tetragonal MoRu3Si2 [P4/mmm] / HSE12s / volume per atom 12.7 Å^3/atom
orthorhombic ScPt2Ni [Cmmm] / MS-B86bl / volume per atom 14.7 Å^3/atom
trigonal NaScTe2 [P-3m1] / MS2 / volume per atom 28.9 Å^3/atom
tetragonal Ta4AlSi [I422] / PET-MAD-S 1.6 (machine-learned potential) / volume per atom 16.5 Å^3/atom
orthorhombic MgCdSSe [Pmm2], at 1 GPa / r²SCAN / volume per atom 25.2 Å^3/atom
monoclinic AgCuCdGeSe2S2 [C2] / PET-OMAD-S+D3(BJ) (machine-learned potential) / volume per atom 21.6 Å^3/atom
Ga4AlP2Bi3 [Cm] / PET-MAD-S 1.6 (machine-learned potential) / volume per atom 26.8 Å^3/atom
tetragonal BeLiAgGeS4 [I-4] / r²SCAN / volume per atom 19.0 Å^3/atom
Na2TlInBr4 [P2/m], +1.5% uniaxial strain along [100] / r²SCAN / volume per atom 31.5 Å^3/atom
trigonal Hg2ZnSe3 [P3m1], at 2 GPa / PBEsol / volume per atom 25.7 Å^3/atom
monoclinic silica (SiO2) [Cc] / PET-OMAD-S (machine-learned potential) / volume per atom 15.4 Å^3/atom; vs lab value: volume 14.74 Å³/atom (diffraction)
monoclinic InPbI2Br [Cm] / r2SCAN+rVV10+SOC / volume per atom 39.0 Å^3/atom